Computed values

compound & space group & case & method & remark & result & lab value \\
\hline
NaSiBO$_{4}$ & P1 & element: Na & DFT (r2SCAN) & - & binding energy of the loosest Na atom 5.24 eV; voltage for the loosest Na atom 5.24 V; volume that the loosest Na atom takes up 0.4 Å³; change of the cell's net moment with one Na atom removed 1 μB; voltage at which the first Na leaves 5.24 V & - \\
GaSrSbO & Pnma & - & r2SCAN+rVV10 & - & net magnetic moment 0.00 μB per atom & - \\
ThNpO4 & Fd-3m & - & DFT (r2SCAN) & - & formation energy -3.93 eV per atom & - \\
Cs$_{2}$PtC$_{4}$N$_{4}$ & I4/mcm & - & DFT (r2SCAN) & - & density 3.82 g/cm³; energy above competing phases 19 meV/atom; cohesive energy 5.41 eV/atom & - \\
Pt$_{3}$Y$_{7}$ & P6$_{3}$mc & - & DFT (r2SCAN) & - & formation energy -0.89 eV per atom & - \\
Lu5W2N5 & I4/mmm & - & DFT (r2SCAN) & - & formation energy -1.64 eV per atom & - \\
La$_{5}$Ge$_{3}$ & P6$_{3}$/mcm & (11$\bar{2}$2) face & DFT (r2SCAN) & - & work function 2.94 eV & - \\
TcKO$_{3}$ & Pm$\bar{3}$m & - & DFT (r2SCAN) & - & density 5.24 g/cm³; energy above competing phases -1 meV/atom; cohesive energy 4.93 eV/atom; states at Fermi level 0.28 per eV per atom & - \\
Cu$_{2}$SiO$_{3}$ & P2$_{1}$2$_{1}$2$_{1}$ & - & hybrid DFT (HSE06) & - & computed least direct gap 3.40 eV; density 3.16 g/cm³; energy above competing phases 49 meV/atom & - \\
LiTi6Nb12C15S6 & P-31m & - & DFT (r2SCAN) & - & bulk modulus 116 GPa & - \\
Ga$_{2}$TaLi & P4/mmm & - & DFT-PBEsol & - & density 9.28 g/cm³; energy above competing phases 121 meV/atom; states at Fermi level 0.22 per eV per atom & - \\
Al2GeO5 & Pnnm & - & hybrid DFT (HSE06) & - & formation energy -2.62 eV per atom & - \\
WHfMgN$_{4}$ & P4$_{1}$22 & - & hybrid DFT (HSE06) & - & computed band gap 2.52 eV & - \\
Re6C2N & Cmcm & (313) surface & DFT (r2SCAN) & - & work function 4.89 eV & - \\
NbSr$_{2}$TlO$_{6}$ & P2$_{1}$/c & - & DFT (r2SCAN) & - & computed least direct gap 2.90 eV & - \\
ordered Sn$_{0.25}$Ge$_{0.5}$Si$_{0.25}$ & I$\bar{4}$2d & temperature: 300, doping: 20 & r2SCAN with spin-orbit coupling & - & conductivity mass with 10²⁰ electrons per cm³ at 300 K 0.18 mₑ; peak power factor with electrons at 300 K for 10 fs 20.5 μW/(cm K²); peak power factor with electrons at 300 K for 10 fs along the best axis 23.2 μW/(cm K²); conductivity mass with 10²⁰ holes per cm³ at 300 K 0.32 mₑ; peak power factor with holes at 300 K for 10 fs 5.9 μW/(cm K²); peak power factor with holes at 300 K for 10 fs along the best axis 6.2 μW/(cm K²) & - \\
ZnO2 & Pa-3 & (100) surface & DFT (r2SCAN) & - & surface energy 0.80 J/m² & - \\
ZrB & R$\bar{3}$m & - & r2SCAN+rVV10 & - & density 6.13 g/cm³; energy above competing phases 40 meV/atom; cohesive energy 6.91 eV/atom; states at Fermi level 0.30 per eV per atom & ZrB (NaCl type, Fm-3m): density 6.5 g/cm³ \\
orthorhombic KNaCa$_{2}$Gd$_{4}$Al$_{2}$Ti$_{2}$O$_{16}$ & Cmm2, #35 & - & DFT (r2SCAN) & - & share of the equilibrium shape on its main form of face 70 %; elongation of the equilibrium shape 1; formation energy of a 5 nm particle -3.260 eV per atom & - \\
SnHgAs$_{2}$ & I$\bar{4}$2d & - & r2SCAN+rVV10 & - & density 6.93 g/cm³; energy above competing phases 18 meV/atom; cohesive energy 2.62 eV/atom; states at Fermi level 0.01 per eV per atom & - \\
Ga$_{6}$CdMg$_{16}$PbAg$_{8}$S$_{32}$ & P$\bar{4}$2m & (201) face & DFT (r2SCAN) & - & surface energy 0.61 J/m² & - \\
Zr$_{8}$Hf$_{8}$C$_{12}$F$_{9}$ & P$\bar{3}$m1 & - & DFT (r2SCAN) & - & volume 13.0 Å³ per atom & - \\
RuBi$_{2}$Y$_{9}$Se$_{6}$ & R$\bar{3}$ & - & r2SCAN+rVV10 & - & density 6.47 g/cm³; energy above competing phases 59 meV/atom; cohesive energy 5.34 eV/atom; states at Fermi level 0.37 per eV per atom & - \\
SnPd & P6$_{3}$/mmc & - & DFT (r2SCAN) & - & volume 20.1 Å³ per atom & SnPd (Pnma): volume 18.74 Å³/atom (diffraction) \\
SnIn$_{2}$ZnP$_{4}$ & I$\bar{4}$2m & - & hybrid DFT (HSE06) & - & computed least direct gap 1.52 eV & - \\
ZnCdCa$_{2}$As$_{2}$S & R3m & - & r2SCAN+rVV10 & - & bulk modulus 61 GPa & - \\
NiFeTi$_{2}$ & Fm$\bar{3}$m & - & DFT (r2SCAN) & - & density 6.54 g/cm³; cohesive energy 4.94 eV/atom; states at Fermi level 1.129 per eV per atom & - \\
Tl$_{2}$PdCs$_{2}$ & I4/mmm & - & optB86b-vdW & - & volume 36.6 Å³ per atom & - \\
GaCsC$_{9}$Te$_{2}$ & P2$_{1}$/c & - & r2SCAN+rVV10 & - & net magnetic moment 0.00 μB per atom & - \\
VWCoNiB2 & Pmn21 & (011) surface, no spin & DFT (r2SCAN) & - & surface energy 3.78 J/m² & - \\
WSr$_{3}$O$_{6}$ & P2$_{1}$/c & - & a fit to the RPA's screening (on r2SCAN's bands) & - & inverse range of the screening 1.39 Å⁻¹ & - \\
W$_{4}$Co$_{2}$O$_{11}$Te$_{2}$ & I4/mmm & - & DFT (r2SCAN) & the magnetic order is undecided & net magnetic moment 0.20 μB per atom & - \\